Formula & Space group & Case & Method & Remark & Result & experiment \\
\hline
PbSi$_7$ & Pm, No. 6 & - & MACE-MPA-0 (machine-learned potential) & - & cell volume per atom 22.5 Å³ per atom & - \\
WMo$_3$Te$_8$ & Imm2, No. 44 & ε = +1% along [001], all other strain components zero & rev-vdW-DF2 & - & mean nearest-neighbour distance 2.734 Å; shortest Mo–neighbor distance in the first coordination shell 2.733 Å; longest center-to-vertex distance in the Mo coordination polyhedron 2.741 Å & - \\
MnPtAgGe & F-43m, No. 216 & - & PBE & doubtful: it includes the strain energy of another functional's geometry & formation enthalpy -0.09 eV/atom & - \\
MoTe4Br & P-1 & at 1 GPa & PBE & doubtful & directionally averaged hole effective mass (harmonic mean) 0.884 m_e & - \\
SnSiGe$_2$O$_8$ & P-1, No. 2 & - & PBE & - & electron effective mass m* 0.24 m_e & - \\
Hg$_3$ZnTe$_4$ & P-4m2, No. 115 & - & AM05 & - & cell volume per atom 34.2 Å³ per atom & - \\
TiW3 & Cmmm & - & PBE & - & density of states within about 0.2 eV of the Fermi energy 0.762 states/eV per atom; average band velocity magnitude at E$_F$ 4.751 10⁵ m/s & - \\
HfZrSn$_2$Se$_8$ & - & two-dimensional crystal, in-plane uniaxial ε = +1.2%, ⊥ shortest lattice translation & HSE03 & doubtful: the step to a band edge, which was taken from another method's bands, may not hold here & calculated energy gap 0.00 eV & - \\
β-LiAlH$_4$ & - & - & PBEsol & - & calculated direct gap E$_g$,dir 3.591 eV & - \\
In & P6$_3$/mmc, No. 194 & - & PET-OMat-S (machine-learned potential) & - & cell volume per atom 27.6 Å³ per atom & In (I4/mmm): volume = 25.49 Å³/atom (diffraction) \\
HfTi$_2$O$_6$ & P-3m1, No. 164 & constrained to the HfZr$_2$O$_6$ lattice & PBEsol & - & mean nearest-neighbour distance 2.115 Å; ⟨d$_{NN}$⟩ (Ti site, 8-fold coordination) 2.163 Å & - \\
cubic BaSnO3 & Pm-3m & +1% uniaxial strain along [001] & r²SCAN & - & cell volume per atom 14.2 Å³ per atom & unstrained BaSnO3 (Pm-3m): volume = 13.87 Å³/atom (diffraction) \\
SnCdS$_2$ & P-6m2, No. 187 & - & LDA & doubtful: it includes the strain energy of another functional's geometry & formation enthalpy -0.28 eV/atom & - \\
Li$_2$N$_2$S$_3$O$_3$ & C2, No. 5 & under uniaxial strain of +2% in the [100] direction & LDA & - & unit-cell edge length a 9.392 Å; lattice parameter b 5.094 Å; c 6.211 Å; density 2.431 g cm⁻³; mean nearest-neighbour distance 1.529 Å; shortest Li–neighbor distance in the first coordination shell 1.986 Å & - \\
Sr$_2$Co$_2$VF$_{12}$ & P-1, No. 2 & - & PBE+U & - & formation enthalpy -3.19 eV/atom & - \\
WMo & Cmmm & +1.5% uniaxial strain along [001] & LAK & doubtful & energy relative to the unstrained structure 3.969 meV atom⁻¹ & - \\
Ca$_2$ZrSnO$_6$ & P4/mmm, No. 123 & constrained to the Pb$_2$ZrSnO$_6$ lattice & WC & - & calculated direct gap E$_g$,dir 2.470 eV & - \\
Na$_2$ReMoO$_6$ & R-3, No. 148 & - & SevenNet-0 (machine-learned potential) & - & cell volume per atom 12.0 Å³ per atom & - \\
NbTi$_5$C$_2$N$_2$ & C2, No. 5 & (001)-plane biaxial strain: +2% & PET-OMat-S (machine-learned potential) & - & cell volume per atom 12.2 Å³ per atom & - \\
In$_3$GaTeSe$_3$ & P3m1, No. 156 & strained +0.75% in shear between [11-20] and [1-100] & optB88-vdW & - & energy relative to the unstrained structure 0.111 meV atom⁻¹; shear component of the stress tensor 0.157 GPa & - \\
ScBN$_2$ & R-3m, No. 166 & - & PBEsol & doubtful: it includes the strain energy of another functional's geometry & formation enthalpy -0.41 eV/atom & - \\
fluorite-type CrO$_2$ & - & - & PW91 & - & highest spin moment of any atom 2.110 μ_B & - \\
Hf$_4$ZrTa$_5$Si$_6$ & P3, No. 143 & - & PBEsol & - & unit-cell edge length a 7.674 Å; c 5.320 Å; density 11.49 g cm⁻³; mean nearest-neighbour distance 2.644 Å & - \\
PtCoNi$_2$Ge$_2$Si$_2$ & Pm, No. 6 & (010)-plane biaxial strain: -1% & PBEsol & - & cell volume per atom 13.0 Å³ per atom & - \\
NbAs & I4$_1$md, No. 109 & (001)-plane biaxial strain: -1% & PBEsol & - & energy relative to the unstrained structure 3.523 meV atom⁻¹; half-trace of the in-plane stress tensor (compression negative) -3.237 GPa & - \\
Ca$_2$HfMnBi$_4$ & P-4m2, No. 115 & - & r²SCAN & - & calculated energy gap 0.00 eV & - \\
ε-FeSi-type NiSi & - & - & PBEsol & - & cell volume per atom 11.1 Å³ per atom & NiSi (Pnma): volume = 12.15 Å³/atom (diffraction) \\
Ti$_5$SnN$_6$ & C2/m, No. 12 & - & PBEsol & - & density of states within about 0.4 eV of the Fermi energy 0.443 states/eV per atom & - \\
HfZr$_2$N$_3$ & P-3m1, No. 164 & - & WC & doubtful: it includes the strain energy of another functional's geometry & total-energy difference E − E(ordered P-6m2) 0.854 meV atom⁻¹ & - \\
IrCuAl4 & P4/mmm & - & PBEsol & - & formation enthalpy -0.35 eV/atom & - \\
MgZn$_5$Te$_6$ & R3, No. 146 & - & PBEsol & - & cell volume per atom 28.9 Å³ per atom & - \\
InGaAl4N6 & P3m1 & +0.75% biaxial strain in the (0001) plane & HSE06@PBE & - & calculated energy gap 2.65 eV & - \\